Task: estimate the DFT (PBE) result for cubic K2ZnZrO4 (#216) (at a pressure of 3 GPa).
Answer: cell volume per atom 21 Å^3/atom

Task: estimate the DFT (LDA) result for tetragonal ordered Ti0.5Hf0.5C (#123).
Answer: cell volume per atom 11 Å^3/atom

Q: What does MACE-MPA-0+D3(BJ) (machine-learned potential) give for GeSiN2O (Cc)?
A: The cell volume per atom is 13 Å^3/atom.

Task: estimate the DFT (PBEsol) result for hexagonal NiCu9 (#187) (under uniaxial strain of +2% in the [11-20] direction).
Answer: cell volume per atom 11 Å^3/atom

Task: estimate the PW91 result for orthorhombic TaW4Mo3 (#65).
Answer: cell volume per atom 16 Å^3/atom

Q: What does PBE+D3(BJ) give for trigonal NbMo2ReS8 (#156)?
A: The cell volume per atom is 18 Å^3/atom.

Q: What does PET-OMAD-S (machine-learned potential) give for LiGe2N3 (Cmc21)?
A: The cell volume per atom is 11 Å^3/atom.

Task: estimate the revTPSS result for tetragonal TaW4Ru3 (#123).
Answer: cell volume per atom 15 Å^3/atom

Task: estimate the DFT (PBEsol) result for O3-NaScO2 (R-3m).
Answer: cell volume per atom 12 Å^3/atom
Measurements on it find a volume of 11.77 Å³/atom (diffraction).

Task: estimate the SCAN result for trigonal ordered Ga0.5In0.5N (#156).
Answer: cell volume per atom 13 Å^3/atom

Q: What does DFT (PBEsol) give for hexagonal AuCuGa2O4 (#187) (at a pressure of 3 GPa)?
A: The cell volume per atom is 11 Å^3/atom.

Q: What does DFT (LDA) give for indium vanadate-III?
A: The cell volume per atom is 13 Å^3/atom.
As measured, it has a volume of 13.53 Å³/atom (diffraction).